With GGA-PBEsol, we obtain for Cr3Fe2Ni2 in Imm2 (15 GPa) (remark: doubtful) a volume of 10.1 Å³/atom.
With r²SCAN, we obtain for BaRhSi in P213 a volume of 24.4 Å³/atom.
With SevenNet-l3i5 (machine-learned potential), we obtain for CuGePSe in R3m (under biaxial strain of +0.75% in the (10-10) plane) a volume of 21.1 Å³/atom.
With r2SCAN+D3(BJ)-ATM, we obtain for AlB2 in P6/mmm a volume of 8.4 Å³/atom.
With TM, we obtain for Zr3TiO8 in P-43m (2.5 GPa) a volume of 10.8 Å³/atom.
Calculations on WRu8 in I4/mmm with GFN1-xTB (tight binding) yield a volume of 14.4 Å³/atom.
Calculations on Mn2SnGe in I4mm with r²SCAN yield a volume of 14.9 Å³/atom.
Calculations on HfZr2Zn3 in I4/mmm with r²SCAN yield a volume of 18.1 Å³/atom.
Calculations on Sr2Ta2O7 in Cmc21 (-0.75% uniaxial strain along [010]) with r²SCAN yield a volume of 14.0 Å³/atom. In the lab, unstrained Sr2Ta2O7 (Cmc21) shows a volume of 13.84 Å³/atom (diffraction).
Calculations on W4Ta3Mo9 in Pm-3m (under biaxial strain of +0.8% in the (110) plane) with EAM (force field) yield a volume of 16.3 Å³/atom.
With WC, we obtain for KCuPS4 in I-4 (remark: doubtful) a volume of 24.1 Å³/atom.
Calculations on ZrMnO4 in P21/c (at 1.5 GPa) with GGA-PBEsol yield a volume of 10.7 Å³/atom.